First-principles data

Calculations on Ti₂NbTa₂C₅ (space group R3m) ((10-10) in-plane biaxial strain of +1%, no out-of-plane cell relaxation) with PBE yield an average DOS within approximately ±0.2 eV of the Fermi level of 0.316 states/eV per atom, a total energy per atom referenced to zero strain of 4.531 meV atom⁻¹ and a mean in-plane stress (negative in compression) of 6.704 GPa.

With HSEsol, we obtain for Sc₂InGaO₆ (space group R3) ((0001)-plane biaxial strain: -2.25%) a calculated minimum direct energy gap of 5.686 eV.

With rVV10, we obtain for CdCl2 (space group R-3m) a crystallographic density Dx of 4.018 g cm⁻³, an average nearest-neighbor distance ⟨dNN⟩ of 2.678 angstrom, a unit-cell parameter a of 3.894 angstrom, a lattice parameter c of 17.31 angstrom and an average of the 6 shortest interatomic distances from the Cd site of 2.678 angstrom. In experiments on CdCl2 (R-3m), the density is 4.08 g/cm³ (rhombohedral, 298 K) and a = 3.846, c = 17.479 Å.

With PBEsol, we obtain for HfGe₂SiO₈ (space group C2/m) a ΔEf of -2.36 eV atom⁻¹.

Calculations on GaSb (gallium(III) antimonide) (space group P6₃mc) (same cell size and shape as InSb) with PET-OMat-S+D3(BJ) (machine-learned potential) (remark: without LO-TO splitting) yield an ω_max(Γ) of 169 cm⁻¹. In experiments on unstrained GaSb (zinc blende, F-43m), the highest zone-centre phonon is 225.6 cm⁻¹ (Raman scattering).

Calculations on B₃P₂As (space group P3m1) with PBEsol (remark: without LO-TO splitting) yield an ω_max(Γ) of 793 cm⁻¹.

With LDA, we obtain for SbAlPAs (space group P3m1) (remark: without LO-TO splitting) an ω_max(Γ) of 481 cm⁻¹.

Calculations on Cs₂AgSbI₆ (caesium silver antimony iodide) (space group P4/mmm) ((100)-plane biaxial strain: +2.4%) with PBEsol yield a calculated VBM–CBM gap of 0.00 eV.

Calculations on elemental gallium-I (-2.4% strain along the [010] axis, no transverse cell relaxation) with PW91 yield a calculated VBM–CBM gap of 0.00 eV. Measurements on unstrained Ga (Cmce) find a band gap of 0 eV (a metal, no gap).

Calculations on KLaSn₂O₆ (space group P4/mmm) with HSE06@PBE yield a calculated VBM–CBM gap of 3.17 eV.

With PET-OMat-S (machine-learned potential), we obtain for marcasite-type iron diselenide a lowest zone-center optical phonon frequency (negative if imaginary) of 147.0 cm⁻¹.

Calculations on Al6MoO12 (space group R-3) with PBEsol (remark: doubtful) yield an electron band mass of 6.13 m_e.